At the r2SCAN meta-GGA level, PdAuAl4 (R-3m) shows a ΔE_f of -0.6 eV atom⁻¹.
According to r2SCAN meta-GGA, Pt8Si (I4/mmm, No. 139) has a ΔE_f of -0.2 eV atom⁻¹.
According to r2SCAN meta-GGA, lead(II) orthovanadate (P-1, No. 2) has a ΔE_f of -2.1 eV atom⁻¹. Experimentally, Pb3V2O8 (P21/c) has a formation enthalpy of -2374 kJ/mol, or -1.893 eV/atom (298 K).
According to HSE06+D3, Br2NbS2 (C2/m, No. 12) has a ΔE_f of -1.0 eV atom⁻¹.
According to DFT (PBE), Ca2La3Ge3 (P63/mcm) has a ΔE_f of -0.7 eV atom⁻¹.
According to r2SCAN meta-GGA, AsNiPTb2 (P6_3/mmc, No. 194) has a ΔE_f of -1.5 eV atom⁻¹.
According to r²SCAN+rVV10, beta-zirconium chloronitride has a ΔE_f of -2.2 eV atom⁻¹.
At the r²SCAN+rVV10 level, alpha-trimagnesium diantimonide shows a ΔE_f of -0.5 eV atom⁻¹. Experiment gives it a formation enthalpy of -313 kJ/mol (trigonal, 298 K).
At the r²SCAN+rVV10 level, ScTe2 (P-3m1, No. 164) shows a ΔE_f of -1.0 eV atom⁻¹.
According to r2SCAN meta-GGA, double perovskite Ba2ScTaO6 (Fm-3m) has a ΔE_f of -3.5 eV atom⁻¹.
At the DFT (PBEsol) level, LaAc3Ni2Pd2 (Pmm2) shows a ΔE_f of -0.5 eV atom⁻¹.
According to r2SCAN meta-GGA, lithium beryllium silicate (Pc, No. 7) has a ΔE_f of -2.8 eV atom⁻¹.
At the r²SCAN+rVV10 level, BaGe2Li2Mg2 (R-3m, No. 166) shows a ΔE_f of -0.5 eV atom⁻¹.
According to r2SCAN meta-GGA, germanium disulphide (Pbam, No. 55) has a ΔE_f of -0.4 eV atom⁻¹. In experiments on GeS2 (P21/c), the formation enthalpy is -125 kJ/mol, or -0.431 eV per atom (at 298 K, by fluorine bomb calorimetry).
At the r²SCAN+rVV10 level, KNbO6SrTi (F-43m, No. 216) shows a ΔE_f of -3.2 eV atom⁻¹.
At the DFT (PBEsol) level, Bi2MoZr6 (P-62m, No. 189) shows a ΔE_f of -0.3 eV atom⁻¹.